Calculated properties

Cd6Se3TeS2 (space group P31m)
functional: HISS
volume: 28 Å³ per atom

GaAlB2N4 (space group Amm2), -1.6% biaxial strain in the (001) plane
functional: PET-OMAD-S (machine-learned potential)
volume: 8 Å³ per atom

ZnCu3 (space group P-6m2)
functional: rMS-RPBEl
volume: 12 Å³ per atom

GaInP2 (space group R3m)
functional: DFT-PBEsol
volume: 23 Å³ per atom

Ru5NiPd2 (space group I4/mmm)
functional: DFT (r2SCAN)
volume: 14 Å³ per atom

RbAg3TeSe (space group P3m1)
functional: DFT (LDA)
volume: 30 Å³ per atom

AlCsSe3 (space group Cc), (001) biaxial strain, ε = +0.8%
functional: B3LYP
volume: 38 Å³ per atom

In6PSb5 (space group Pmm2)
functional: PET-OMat-S (machine-learned potential)
volume: 35 Å³ per atom

V3Ta2 (space group Fmmm), pressure: 8 GPa
functional: hybrid DFT (HSE06)
volume: 15 Å³ per atom

AlTi6SiC4 (space group P-6m2)
functional: PET-MAD-S 1.6 (machine-learned potential)
volume: 12 Å³ per atom

Zn3CdSeTe3 (space group Amm2)
functional: DFT (r2SCAN)
volume: 29 Å³ per atom

MgHg3O4 (space group Cmmm)
functional: DFT (r2SCAN)
volume: 13 Å³ per atom

AuAgY2Sr2Se6 (space group Amm2)
functional: DFT-PBEsol
volume: 25 Å³ per atom

α-Ta2C (space group P-3m1)
functional: SCAN+rVV10
volume: 14 Å³ per atom
experiment: volume 13.77 Å³/atom (293 K, diffraction)

Sc2InAlN4 (space group Cmmm), -3% biaxial strain in the (100) plane
functional: SevenNet-0 (machine-learned potential)
volume: 11 Å³ per atom

Ag2B2TeS2Se (space group C2)
functional: TPSS
volume: 18 Å³ per atom

Ti3STe5 (space group P3m1)
functional: rVV10
volume: 27 Å³ per atom

Mg4SSe3 (space group Pm-3m), +0.8% [110] uniaxial strain
functional: BLYP
volume: 21 Å³ per atom

NaHg2AlS4 (space group I-42m)
functional: DFT (r2SCAN)
volume: 24 Å³ per atom

Al2GaScN4 (space group P4mm), pressure: 4 GPa
functional: PET-MAD-S 1.6 (machine-learned potential)
volume: 9 Å³ per atom

Al2TiSi2 (space group P-3m1)
functional: DFT-PBEsol
volume: 17 Å³ per atom

Sn3Pb5 (space group P-43m)
functional: DFT (r2SCAN)
volume: 39 Å³ per atom

AlN (space group P42/mnm), -1% biaxial strain in the (110) plane
functional: MEAM (force field)
remark: doubtful: it relaxed to a cell whose proportions differ from the given one's by over 8%
volume: 11 Å³ per atom
experiment: unstrained AlN (P63mc): volume 10.43 Å³/atom (diffraction)

Al3InN2As2 (space group P3m1)
functional: HISS
volume: 17 Å³ per atom